Simulation summary

With r²SCAN, we obtain for stannite ZnCu2GeS4 (No. 121) a density of 4.409 g/cm³, a mean distance to the nearest neighbour of 2.274 Å, a lattice constant a of 5.281 Å, a lattice constant c of 10.62 Å and a mean distance from the Ge site to its 4 nearest neighbours of 2.256 Å. When ZnCu2GeS4 (I-42m) is measured, the density is 4.354 g/cm³ (stannite, 300 K, X-ray) and a = 5.342 Å (reported as stannite, Cu/Zn disorder likely, X-ray diffraction). Calculations on MgCu2Sr2O2S2 (No. 139) with r²SCAN yield a density of 4.990 g/cm³, a mean distance to the nearest neighbour of 2.311 Å, a lattice constant a of 4.000 Å, a lattice constant c of 17.58 Å and a mean distance from the Mg site to its 4 nearest neighbours of 2.000 Å. Calculations on ZnAu4Ge2 (No. 123) with r²SCAN yield a density of 13.05 g/cm³, a mean distance to the nearest neighbour of 2.721 Å, a lattice constant a of 4.464 Å, a lattice constant c of 6.376 Å and a mean distance from the Au site to its 12 nearest neighbours of 2.964 Å. Calculations on PtS2 (No. 186) with r2SCAN+D3(BJ) yield a density of 7.483 g/cm³, a mean distance to the nearest neighbour of 2.385 Å, a lattice constant a of 3.537 Å, a lattice constant c of 10.62 Å and a mean distance from the Pt site to its 6 nearest neighbours of 2.386 Å. As measured, PtS2 (P-3m1) has a density of 7.66 g/cm³ (298 K). Calculations on Cd4Hg2S3Se3 (Cm) with r²SCAN yield a density of 6.001 g/cm³, a mean distance to the nearest neighbour of 2.575 Å, a lattice constant a of 22.10 Å, a lattice constant b of 4.264 Å, a lattice constant c of 6.953 Å and a β of the conventional cell of 90.02 °. Calculations on Sn7S5Se2 (R-3m) with r²SCAN yield a density of 5.396 g/cm³, a mean distance to the nearest neighbour of 2.923 Å, a lattice constant a of 4.151 Å, a lattice constant c of 71.10 Å and a mean distance from the Sn site to its 6 nearest neighbours of 2.935 Å. With r²SCAN, we obtain for InZr4O2Se (No. 187) a density of 7.271 g/cm³, a mean distance to the nearest neighbour of 2.451 Å, a lattice constant a of 3.420 Å, a lattice constant c of 13.32 Å and a mean distance from the O site to its 6 nearest neighbours of 2.292 Å. With r²SCAN, we obtain for Ga2AsP (No. 115) (superlattice period 3 + 3) a density of 4.746 g/cm³, a mean distance to the nearest neighbour of 2.402 Å, a lattice constant a of 3.931 Å, a lattice constant c of 16.67 Å, a mean distance from P to its 4 nearest neighbours of 2.379 Å and a mean distance from As to its 4 nearest neighbours of 2.435 Å. With PBEsol, we obtain for RuMo (No. 221) a density of 11.24 g/cm³, a mean distance to the nearest neighbour of 2.664 Å, a lattice constant a of 3.076 Å and a mean distance from the Mo site to its 8 nearest neighbours of 2.664 Å. With r²SCAN, we obtain for Zn4SeS3F4 (P1) a density of 3.537 g/cm³, a mean distance to the nearest neighbour of 2.012 Å, a lattice constant a of 5.949 Å, a lattice constant b of 6.259 Å, a lattice constant c of 6.545 Å and a mean distance from Se to its 3 nearest neighbours of 2.368 Å. With r²SCAN, we obtain for CdMg2N2 (No. 139) a density of 4.872 g/cm³, a mean distance to the nearest neighbour of 2.102 Å, a lattice constant a of 3.135 Å and a lattice constant c of 13.12 Å. With r²SCAN, we obtain for PbHgO3 (No. 161) a density of 10.75 g/cm³, a mean distance to the nearest neighbour of 2.179 Å, a lattice constant a of 5.791 Å, a lattice constant c of 14.54 Å and a mean distance from Hg to its 6 nearest neighbours of 2.562 Å. Calculations on W2CuRuIr2Rh2 (C222) with r²SCAN yield a density of 16.61 g/cm³, a mean distance to the nearest neighbour of 2.691 Å, a lattice constant a of 5.471 Å, a lattice constant b of 7.554 Å, a lattice constant c of 5.430 Å and a mean distance from Cu to its 12 nearest neighbours of 2.708 Å. Calculations on MoTiZr2N4 (No. 139) with PBEsol yield a density of 7.390 g/cm³, a mean distance to the nearest neighbour of 2.174 Å, a lattice constant a of 4.422 Å, a lattice constant c of 8.786 Å and a mean distance from the Mo site to its 6 nearest neighbours of 2.228 Å. Calculations on Ta2W2S7Se (No. 156) with r2SCAN+D3(BJ) yield a density of 7.520 g/cm³, a mean distance to the nearest neighbour of 2.444 Å, a lattice constant a of 3.259 Å, a lattice constant c of 24.80 Å and a mean distance from the Ta site to its 6 nearest neighbours of 2.475 Å. Calculations on Mg3Hg3Se5Te (No. 156) with r²SCAN yield a density of 5.703 g/cm³, a mean distance to the nearest neighbour of 2.628 Å, a lattice constant a of 4.356 Å, a lattice constant c of 21.21 Å and a mean distance from the Hg site to its 4 nearest neighbours of 2.691 Å. Calculations on TaTi3O (No. 221) with r²SCAN yield a density of 7.857 g/cm³, a mean distance to the nearest neighbour of 2.252 Å, a lattice constant a of 4.160 Å and a mean distance from the O site to its 6 nearest neighbours of 2.080 Å. Calculations on Fr2K2OCl2 (I4/mmm) with HSE06 yield a density of 4.120 g/cm³, a mean distance to the nearest neighbour of 2.905 Å, a lattice constant a of 5.241 Å, a lattice constant c of 17.94 Å and a mean distance from Cl to its 9 nearest neighbours of 3.633 Å. Calculations on HfZr2PbO8 (I-42m) with r²SCAN yield a density of 8.250 g/cm³, a mean distance to the nearest neighbour of 2.080 Å, a lattice constant a of 5.136 Å, a lattice constant c of 10.62 Å, a mean distance from Zr to its 4 nearest neighbours of 2.076 Å and a mean distance from Hf to its 4 nearest neighbours of 2.103 Å. Calculations on Au2Sr (No. 227) with r²SCAN yield a density of 11.56 g/cm³, a mean distance to the nearest neighbour of 3.069 Å, a lattice constant a of 8.209 Å and a mean distance from the Au site to its 6 nearest neighbours of 2.902 Å. Calculations on NaAlSTe (I212121) with r²SCAN yield a density of 3.192 g/cm³, a mean distance to the nearest neighbour of 2.498 Å, a lattice constant a of 6.448 Å, a lattice constant b of 6.874 Å, a lattice constant c of 9.841 Å and a mean distance from Na to its 4 nearest neighbours of 2.976 Å. With r²SCAN, we obtain for AuNaF6 (No. 148) a density of 5.328 g/cm³, a mean distance to the nearest neighbour of 2.005 Å, a lattice constant a of 7.297 Å, a lattice constant c of 6.771 Å and a mean distance from the Na site to its 12 nearest neighbours of 2.727 Å. As measured, it has a = 5.237, c = 15.042 Å (powder XRD). Calculations on MoW4 (No. 12) with r²SCAN yield a density of 17.41 g/cm³, a mean distance to the nearest neighbour of 2.739 Å, a lattice constant a of 13.06 Å, a lattice constant b of 4.474 Å, a lattice constant c of 2.740 Å and a β of the conventional cell of 97.99 °. Calculations on NiCu3 (No. 221) with r²SCAN yield a density of 9.274 g/cm³, a mean distance to the nearest neighbour of 2.508 Å, a lattice constant a of 3.547 Å and a mean distance from the Ni site to its 12 nearest neighbours of 2.508 Å. Calculations on CdZnLa2Cs2Se6 (No. 38) with r²SCAN yield a density of 4.868 g/cm³, a mean distance to the nearest neighbour of 2.822 Å, a lattice constant a of 11.58 Å, a lattice constant b of 4.399 Å, a lattice constant c of 16.01 Å and a mean distance from the Se site to its first shell of neighbours of 2.698 Å. Calculations on CdCaOSe (No. 186) with r²SCAN yield a density of 4.893 g/cm³, a mean distance to the nearest neighbour of 2.311 Å, a lattice constant a of 3.935 Å, a lattice constant c of 12.53 Å and a mean distance from the Ca site to its 3 nearest neighbours of 2.364 Å. With r²SCAN, we obtain for Zn4CdSSe4 (No. 119) a density of 5.172 g/cm³, a mean distance to the nearest neighbour of 2.446 Å, a lattice constant a of 4.019 Å, a lattice constant c of 28.69 Å and a mean distance from the Zn site to its 4 nearest neighbours of 2.433 Å. Calculations on CdF2 (P3m1) with r2SCAN+D3(BJ) yield a density of 6.214 g/cm³, a mean distance to the nearest neighbour of 2.253 Å, a lattice constant a of 3.583 Å, a lattice constant c of 10.84 Å and a mean distance from the F site to its 3 nearest neighbours of 2.259 Å. As measured, CdF2 (Fm-3m) has a density of 6.33 g/cm³ (298 K). With r²SCAN, we obtain for SnPdCa2 (No. 123) a density of 5.141 g/cm³, a mean distance to the nearest neighbour of 3.117 Å, a lattice constant a of 3.459 Å, a lattice constant c of 8.240 Å and a mean distance from the Pd site to its 8 nearest neighbours of 3.030 Å. With r²SCAN, we obtain for Pd10ZnCd (C2/m) a density of 11.39 g/cm³, a mean distance to the nearest neighbour of 2.726 Å, a lattice constant a of 9.181 Å, a lattice constant b of 8.313 Å, a lattice constant c of 4.813 Å and a β of the conventional cell of 99.61 °. Calculations on ZrV3S5Te3 (No. 156) with r2SCAN+D3(BJ) yield a density of 5.024 g/cm³, a mean distance to the nearest neighbour of 2.502 Å, a lattice constant a of 3.512 Å, a lattice constant c of 24.36 Å and a mean distance from the V site to its first shell of neighbours of 2.380 Å. With r²SCAN, we obtain for Ag3K2CsSb2 (No. 166) a density of 4.921 g/cm³, a mean distance to the nearest neighbour of 3.109 Å, a lattice constant a of 6.272 Å, a lattice constant c of 23.12 Å and a mean distance from the Cs site to its 18 nearest neighbours of 4.128 Å.